{"formula": "tetragonal ordered YIn0.75Ga0.25Al2", "sg": "No. 139", "xc": "LDA", "DOS within ~0.4 eV of EF [states/eV per atom]": 0.368}
{"formula": "rhombohedral Ca4Au2Ge", "sg": "No. 166", "case": "sodium incorporated on the calcium sublattice (NaCa) (5-fold site), doped with 25% sodium", "xc": "rMS-RPBEl", "remark": "doubtful: the average over energy may be far from the value at the Fermi level itself, and can even change the other way", "DOS within ~0.4 eV of EF [states/eV per atom]": 0.356}
{"formula": "Ge2SSe", "sg": "Cm", "case": "neutral S-on-Se antisite (site 2 of 4), 48-atom cell", "lab value": "undoped Ge2SSe (alloy, Pnma): band gap = 1.28 eV (optical absorption)", "xc": "HISS", "calculated largest Eg near the Fermi energy [eV]": 0.611, "calculated E_gap (HOMO-LUMO) [eV]": 0.611}
{"formula": "hexagonal Co2Ni2InSb", "sg": "No. 187", "case": "(11-20) slab, t_film = 4.2 Å", "xc": "HSE06", "remark": "not the ground state; doubtful", "work function φ [eV]": 4.35}
{"formula": "NaCuZrTe3", "sg": "Pnma", "case": "(001) surface, 16.3 Å film", "xc": "HSE06", "mean nearest-neighbour distance [Å]": 2.783, "slab thickness between the outermost nuclei [Å]": 16.01, "separation of the closest pair of atoms [Å]": 2.516}
{"formula": "face-centered cubic silver", "case": "(311) slab, t_film = 12.2 Å", "lab value": "Ag (Fm-3m): work function = 4.6 eV (electrode layer, UPS)", "xc": "PBEsol", "work function φ [eV]": 4.31}
{"formula": "tetragonal Ag3Cu2", "sg": "No. 139", "xc": "MACE-MPA-0 (machine-learned potential)", "modulus of rigidity (Hill average) [GPa]": 28.37, "VRH-averaged elastic modulus E [GPa]": 77.37, "C11 [GPa]": 131.3, "C12 [GPa]": 62.07, "C13 [GPa]": 89.44, "C33 [GPa]": 105.5}
{"formula": "monoclinic SrLa3Pd4As4", "sg": "No. 12", "xc": "PBEsol", "V/N [Å³/atom]": 21.9}
{"formula": "ilmenite-type ZnGeO3", "sg": "R-3", "case": "Mn substituting for Zn, 1 in 8", "xc": "r2SCAN", "calculated largest Eg near the Fermi energy [eV]": 1.305, "calculated E_gap (HOMO-LUMO) [eV]": 1.305}
{"formula": "lacunar spinel V4GeSe8", "case": "(001) slab, t_film = 5.0 Å", "xc": "BLYP", "net magnetic moment μ [μB per atom]": 0.30}
{"formula": "monoclinic In5NP2As2", "sg": "No. 8", "case": "neutral arsenic-on-phosphorus antisite (AsP) (site 2 of 2), 30-atom cell, μi = μi(pure element)", "xc": "PBEsol", "E_form [eV]": 0.07}
{"formula": "CoPtSe4", "case": "neutral Co vacancy in a sheet, 36-atom cell, from the pure elements", "xc": "N12", "E_form [eV]": 2.00}
{"formula": "trigonal MoCrC2", "sg": "No. 164", "case": "nickel incorporated on the chromium sublattice (NiCr) (site 1 of 2), site fraction 1/8", "xc": "HSE06", "energy of substitution [eV]": 1.19}
{"formula": "tetragonal EuFe2Si2", "sg": "No. 139", "xc": "HSE06", "DOS within ~0.4 eV of EF [states/eV per atom]": 0.508, "spin polarization P close to the Fermi level [%]": 14.04, "largest single-site spin moment (m_max) [μB]": 6.862}
{"formula": "hexagonal Ti2Ta", "sg": "No. 191", "case": "(10-11) slab, t_film = 4.5 Å", "xc": "r2SCAN+SOC", "remark": "doubtful: the cells may differ in a second way, such as a distortion that only some of them made, so their differences needn't come from the stated change", "DOS within ~0.2 eV of EF [states/eV per atom]": 1.752}
{"formula": "Tl2RuCl2Br4", "sg": "C2/m", "case": "(110) surface, 11.3 Å film", "xc": "HISS", "calculated bandgap [eV]": 1.98}
{"formula": "rhombohedral Hf2CS", "sg": "No. 160", "case": "nitrogen incorporated on the sulfur sublattice (NS), doped with 6.25% nitrogen", "xc": "PBEsol", "DOS within ~0.4 eV of EF [states/eV per atom]": 0.120}
{"formula": "Hf3VCN3", "sg": "Amm2", "case": "neutral V vacancy, 32-atom cell, from the pure elements", "xc": "PBEsol", "remark": "doubtful", "E_form [eV]": 2.77}
{"formula": "cubic ZrRuCo4", "sg": "No. 216", "xc": "r2SCAN", "V/N [Å³/atom]": 12.9}
{"formula": "trigonal ordered Zr0.2Ti0.8S2", "sg": "No. 164", "case": "neutral sulfur-on-titanium antisite (STi) (site 2 of 2), calculated in a cell of 45 atoms", "xc": "BEEF-vdW", "calculated largest Eg near the Fermi energy [eV]": 0.204, "calculated E_gap (HOMO-LUMO) [eV]": 0.204}
{"formula": "hexagonal Ca3AuIn3Ge2", "sg": "No. 189", "case": "(10-10) slab, t_film = 12.7 Å", "xc": "HSE06", "remark": "doubtful: it includes the strain energy of another functional's geometry", "surface formation energy [J/m^2]": 0.83}
{"formula": "trigonal BaCa2P2", "sg": "No. 164", "xc": "evGW0@r2SCAN", "calculated largest Eg near the Fermi energy [eV]": 2.502, "calculated E_gap (HOMO-LUMO) [eV]": 2.502}
{"formula": "orthorhombic Nb5Cr", "sg": "No. 65", "case": "zirconium incorporated on the niobium sublattice (ZrNb) (site 2 of 3), doped with 10% zirconium", "xc": "r2SCAN+rVV10", "DOS within ~0.4 eV of EF [states/eV per atom]": 1.237}
{"formula": "tetragonal YSc2Rh3", "sg": "No. 123", "case": "neutral scandium-on-yttrium antisite (ScY), 24-atom cell, μi = μi(pure element)", "xc": "HSE06", "remark": "doubtful: it includes the strain energy of another functional's geometry", "E_form [eV]": -0.41}
{"formula": "Ag7Cu2", "sg": "C2/m", "case": "(100) surface, 17.3 Å film", "xc": "LDA", "remark": "doubtful: it includes the strain energy of another functional's geometry", "surface formation energy [J/m^2]": 1.53}
{"formula": "monoclinic BaCuCrTe3", "sg": "No. 11", "case": "(010) slab, t_film = 4.2 Å", "xc": "PBEsol+SOC", "VBM depth below vacuum [eV]": 4.53}
{"formula": "Mn2FeAs", "sg": "F-43m", "xc": "WC", "DOS within ~0.4 eV of EF [states/eV per atom]": 0.755, "spin polarization P close to the Fermi level [%]": 76.52, "largest single-site spin moment (m_max) [μB]": 2.547}
{"formula": "La4In3", "sg": "R-3", "case": "(11-20) surface, 14.6 Å film", "xc": "HSEsol", "calculated bandgap [eV]": 0.00}
{"formula": "Pt7ZnSi2", "sg": "I4/mmm", "case": "(100) surface, 3.9 Å film", "xc": "HSE06", "work function φ [eV]": 5.20}
{"formula": "PtPd5Cu6", "sg": "Cmmm", "case": "(010) surface, 6.3 Å film", "xc": "r2SCAN", "work function φ [eV]": 5.04}
{"formula": "MgMoF5", "sg": "C2/c", "case": "neutral Mg-on-Mo antisite, 28-atom cell", "xc": "DD-r2SCANH", "remark": "not the ground state; doubtful", "calculated largest Eg near the Fermi energy [eV]": 4.016}
{"formula": "triclinic ordered Cu2ZnSiTe3.5Se0.5", "sg": "No. 1", "xc": "r2SCAN", "ΔE_mix vs. P1 Cu2ZnSiTe4 and P1 Cu2ZnSiSe4 [meV atom⁻¹]": 9.475}